DFT results

Q: What does DFT (LDA) give for the (100) facet of Hf6C3N2O [C2/m] (6.8 Å film)?
A: The electronic density of states near the Fermi level (within about 0.2 eV) is 0.233 states/eV per atom.

Task: estimate the r2SCAN+D3(BJ)-ATM result for aluminum-site gallium in Ti-Al compound Ti7Al [Fm-3m] (1 in 4).
Answer: substitution energy E_sub -0.21 eV

Task: estimate the optPBE-vdW result for neutral antisite arsenic on the copper sublattice in Hf2CuAs4 (hafnium copper arsenide) [P-4m2] (28-atom cell).
Answer: electronic density of states near the Fermi level (within about 0.4 eV) 0.344 states/eV per atom

Q: What does BLYP give for the (110) facet of Lu-Au compound LuAu4 [I4/m] (14.1 Å film)?
A: The vacuum work function is 4.16 eV.

Task: estimate the SevenNet-0 (machine-learned potential) result for the (110) surface of Cr3C2 [Cmcm] (5.3 Å film).
Answer: E_surf 2.87 J/m^2

Task: estimate the DFT (r2SCAN) result for a neutral vacant iodine site (site 1 of 3) in CuI3 (copper iodide) [P-1] (32-atom cell).
Answer: electronic density of states near the Fermi level (within about 0.4 eV) 0.563 states/eV per atom

Task: estimate the hybrid DFT (HSE06) result for Cd2Mn3O8 (cadmium manganese oxide) [C2/m] (remark: not the ground state).
Answer: unit cell dimension a 10.80 angstrom, b-axis lattice constant 5.788 angstrom, lattice parameter c 4.920 angstrom, mass per unit volume 5.908 g cm⁻³, average nearest-neighbor distance 1.922 angstrom and lattice angle β of the conventional cell 108.9 °
In experiments on it, a = 10.8, b = 5.8, c = 4.93 Å (powder X-ray diffraction, on the paper's own axes).

Task: estimate the DFT-PBEsol result for magnesium-site calcium in Mg2Sc6O (magnesium scandium oxide) [Fm-3m] (1 in 8).
Answer: unit cell dimension a 9.060 angstrom, ⟨d_NN⟩ (dopant site, 12-fold coordination) 3.257 angstrom and ΔV_atom/V_atom 1.867 %

Task: estimate the PBEsol+DMFT result for iron-site manganese (site 2 of 2) in LiFeO3 (lithium iron oxide) [P1] (1 in 6) (remark: not the ground state).
Answer: maximum long-time d-shell magnetic moment in the paramagnetic phase 2.781 Bohr magnetons and largest instantaneous d-shell moment m_inst 3.057 Bohr magnetons

Q: What does MACE-MPA-0 (machine-learned potential) give for La3YSi4 (lanthanum yttrium silicide) [Amm2]?
A: The mean atomic volume is 24.7 Å3/atom.

Q: What does DFT-PBEsol give for the (10-10) facet of V-Mo-Cr compound V3Mo2Cr4 [P-3m1] (3.6 Å film)?
A: The E_surf is 3.39 J/m^2.

Q: What does HSE06+D3 give for a 2D sheet of Li2TeI6 [R-3] (1 layer)?
A: The average nearest-neighbor distance is 2.944 angstrom, the thickness excluding van der Waals radii is 3.388 angstrom and the unit cell dimension a is 7.298 angstrom.

Task: estimate the MACE-MPA-0 (machine-learned potential) result for the (010) facet of CsRbO2Cl [Cm] (4.9 Å film).
Answer: E_surf 0.21 J/m^2

Q: What does BEEF-vdW give for tin-site magnesium in Cu4SnSb (copper tin antimonide) [F-43m] (1 in 4) (remark: doubtful: it includes the strain energy of another functional's geometry)?
A: The substitution energy E_sub is -1.01 eV.

Q: What does hybrid DFT (HSE06) give for the (110) facet of Hf-Pd-Au compound Hf2PdAu3 [P4mm] (7.4 Å film) (remark: doubtful: it includes the strain energy of another functional's geometry)?
A: The E_surf is 1.51 J/m^2.

Q: What does DFT (r2SCAN) give for silver-site lead (site 3 of 4) in Pt-Ag compound Pt3Ag2 [P1] (1 in 12)?
A: The substitution energy E_sub is -0.25 eV.